crystal  symmetry  case  method  remark  average volume per atom [A^3/atom]  measured
Mg1 Pb3 Se2 Te2  R3m  -  PET-MAD-S 1.6 (machine-learned potential)  -  30.0  -
Bi4SOSe2Cl4  Cm  +4.5% uniaxial strain along [001]  rVV10  -  27.5  -
Tl2FBr  R-3m  -  SG4  -  27.2  -
La2LuAlO6  P21/c  -  MACE-MPA-0+D3(BJ) (machine-learned potential)  -  12.6  -
O6 Sc2 Sn1 Zn1  R3  under uniaxial strain of -2% in the [0001] direction  rigid-ion Morse (force field)  -  11.4  -
3R-silver gallium oxide  -  under uniaxial strain of +1.5% in the [1-100] direction  PET-OMAD-S+D3(BJ) (machine-learned potential)  -  11.8  unstrained AgGaO2 (Pna21): volume = 13.59 Å³/atom (293 K, diffraction)
Cu1 Ga1 Lu1  P6₃/mmc  -  DFT (r2SCAN)  -  17.9  -
Ga2 Mg1 Se3 Te1  P1  under uniaxial strain of +0.75% in the [010] direction  SevenNet-0+D3(BJ) (machine-learned potential)  -  26.0  -
SrCa3O4  Pm-3m  -  vdW-DF-C09  -  14.5  -
Ba2 Hf1 O6 Sc1  Fm-3m  -  DFT (LDA)  -  13.9  -
La1 N6 W2 Y1  Amm2  -  DFT (r2SCAN)  -  14.5  -
As8 Ca5  C2/m  -  optPBE-vdW  -  26.1  -
Co2 Ni1 Pt1 Ru2  P4/mmm  -  DFT (PBEsol)  -  12.3  -
Cs2 F5 Mo1 O1  I4mm  -  optB88-vdW  -  19.9  -
Cl2 Cs2 I2 Sn1  I4/mmm  -  DFT (r2SCAN)  -  43.0  -
ordered ZnS₀.₂Se₀.₈  I-4  -  r2SCAN+D3(BJ)-ATM  -  21.8  -
Cs1 Ir1 S2  R-3m  -  DFT (r2SCAN)  -  22.4  -
half-Heusler TiPtGe  F-43m  +3% biaxial strain in the (110) plane  SCAN+rVV10  -  17.6  -
SiGe  P4322  -1.2% uniaxial strain along [001]  GFN1-xTB (tight binding)  -  23.0  -
Zn4SeSPo2  I-4  +1% uniaxial strain along [110]  PBEsol+D3  -  25.3  -
half-Heusler ZrPtSn  -  -  WC  -  21.2  -
Al5 As1 Ga1 P5  Cm  -  PET-OMAD-S (machine-learned potential)  -  20.8  -
Ti3Pb  Cmcm  -  DFT (PBEsol)  -  17.9  -
ordered In₀.₆Ga₀.₄P  Imm2  -  PET-MAD-S 1.6 (machine-learned potential)  -  23.4  -
Ge1 Pd6 Si2  P-62m  -  HISS  -  14.2  -
alpha-Ti  P63/mmc  +0.5% uniaxial strain along [11-20]  hybrid DFT (HSE06)  -  17.2  unstrained Ti (P63/mmc): volume = 17.66 Å³/atom (diffraction)
Ni1 Si1 Ta1  C2/m  -  HSE03  -  13.3  -
Ge2 Rh1 Ru1 Sr2  P-4m2  -  PET-OMat-S (machine-learned potential)  doubtful: it relaxed to a cell whose proportions differ from the given one's by over 8%  25.5  -
C1 Ge1 Sn6  P3m1  (0001) in-plane biaxial strain of -1.2%  GFN1-xTB (tight binding)  -  26.2  -
Ge2 Ni1 Pd1  Pmc2₁  -  r2SCAN+rVV10  -  14.5  -
Cu1 Pd1  P-6m2  -  DFT (r2SCAN)  -  13.4  Cu1 Pd1 (Pm-3m): volume = 13.34 Å³/atom (diffraction)
Ag1 Li1 O4 Sr2  P4/mmm  under uniaxial strain of +3% in the [001] direction  hybrid DFT (HSE06)  -  14.1  -